Calculations on ZnCuMo2O8 (P-1) with MS0 (remark: doubtful: it includes the strain energy of another functional's geometry) yield an alloy formation enthalpy from the C2/c parent compounds CuMoO₄ and ZnMoO₄ of 1.659 meV atom⁻¹.

With DFT (PBEsol), we obtain for tetragonal PdNb₂Si₂ (P4/mbm, tetragonal) a V/N of 14.9 Å³ per atom.

With HISS, we obtain for a neutral Ag vacancy (next to 8 Ag, 2 Mg and 4 Y) in MgY2Ag5 (I4/mmm) (32-atom cell) an average DOS within approximately ±0.4 eV of the Fermi level of 0.424 states/eV per atom.

Calculations on tetragonal Ga₄Si₂SeS (I-4, tetragonal) with vdW-DF2 yield a formation energy per atom of -0.31 eV atom⁻¹.

Calculations on the (100) perovskite RuYO₃ surface (8.7 Å thin film) with vdW-DF-C09 yield a calculated bandgap of 0.00 eV. Experimentally, bulk RuYO3 (Pnma) has a band gap of 0.07 eV (temperature dependence of resistivity).

Calculations on a substitutional W impurity at the Al site (W_Al) (15-fold site) in triclinic Al₂Fe₃Si₃ (P-1, triclinic) (1 in every 8 substituted) with optB86b-vdW (remark: doubtful: the moment doesn't fit the electron count, so bands are partly filled on this k-mesh) yield a net spin magnetisation per cell of 1.297 μB and a maximum spin magnetic moment on a single atom of 0.305 μB.

With hybrid DFT (HSE06), we obtain for the (11-20) surface of PtAu3 (R-3m) (4.3 Å film) (remark: doubtful: it includes the strain energy of another functional's geometry) an E_surf of 1.33 J/m².

Calculations on Tl substituting for Al in Ag7Al (Fm-3m) (1 in 4) with DFT (r2SCAN) yield an energy of substitution of 0.46 eV.

Calculations on the (11-20) surface of Ac2S2Te (P-3m1) (9.7 Å film) with r2SCAN+SOC yield a VBM depth below vacuum of 4.47 eV.

Calculations on the (100) tetragonal AuPtW surface (P4/nmm, tetragonal) (9.7 Å thin film) with DFT (PBEsol) yield an E_surf of 2.39 J/m².

Calculations on monoclinic TiZrHfS₆ (Cm, monoclinic) with rev-vdW-DF2 yield a calculated bandgap of 0.52 eV.

With hybrid DFT (HSE06), we obtain for the (100) surface of Rh3GeBi2 (Cmc21) (11.6 Å film) (remark: doubtful: it includes the strain energy of another functional's geometry) an E_surf of 0.83 J/m².